First-principles data

BeCd₃Te₂Se₂ (space group Cmm2, orthorhombic) | Hartree-Fock+SOC | volume 30.8 Å³/atom
BiAsSeTe₂ (space group P2/m, monoclinic) | r2SCAN+rVV10 | volume 30.2 Å³/atom
HgGa4As4Te (space group R3m) | HISS | volume 24.5 Å³/atom
B2 PdAl (space group Pm-3m, cubic) | MACE-MPA-0 (machine-learned potential) | volume 14.4 Å³/atom
zinc-blende magnesium selenide, +0.75% (111) biaxial strain | PBEsol+D3 | volume 26.2 Å³/atom
HgCd₃S₂Se₂ (space group R3m, rhombohedral) | PET-OMAD-S (machine-learned potential) | volume 26.5 Å³/atom
InYCu4 (space group F-43m) | MACE-MPA-0 (machine-learned potential) | volume 15.9 Å³/atom
Pd₄AuSn (space group C2/m, monoclinic) | HSEsol | volume 15.6 Å³/atom
Ag₃Cu (space group I4/mmm, tetragonal) | PET-OMat-S (machine-learned potential) | volume 16.4 Å³/atom
Ca₄H₃F₅ (space group P-43m, cubic) | PBEsol | volume 13.2 Å³/atom
Ru₂CoAl₃ (space group P4/mmm, tetragonal) | HISS | volume 12.4 Å³/atom
LuAl₂Si₂ (space group P-3m1, trigonal) | r²SCAN | volume 19.2 Å³/atom
Cd₈Se₅Te₃ (space group P3m1, trigonal) | r²SCAN | volume 31.2 Å³/atom
SrMgO₂ (space group P3₁21, trigonal) | optB86b-vdW | volume 15.4 Å³/atom
CaAuP (space group P6₃/mmc, hexagonal) | HSE06 | volume 20.9 Å³/atom; vs expt.: volume 20.47 Å³/atom (diffraction)
Se₂Br (space group C2/m, monoclinic) | HSE06+D3(BJ) | volume 26.4 Å³/atom